DFT results

Within PET-OMat-S (machine-learned potential), PbZnSSe (space group P3m1) (remark: doubtful: the cell is unstable against strain in DFT) is found to have an elastic stiffness c11 of 53.83 GPa, an elastic stiffness c12 of 24.83 GPa, an elastic stiffness c13 of 26.15 GPa, an elastic stiffness c33 of 55.89 GPa and an elastic stiffness c44 of -14.59 GPa.
V3PdZn8 (space group P4/mmm, #123) was studied in PBE (remark: not the ground state; doubtful), where its atomic volume equals 14.3 Å³ per atom.
scandium aluminate (ScAlO3) (space group C2/m, #12) was studied in MACE-MPA-0 (machine-learned potential), where its atomic volume equals 11.6 Å³ per atom. Experiment gives ScAlO3 (Pnma) a volume of 9.30 Å³/atom (293 K, diffraction).
CdSc2O4 (space group Fd-3m, #227) was studied in PW91, where its calculated energy gap equals 2.82 eV.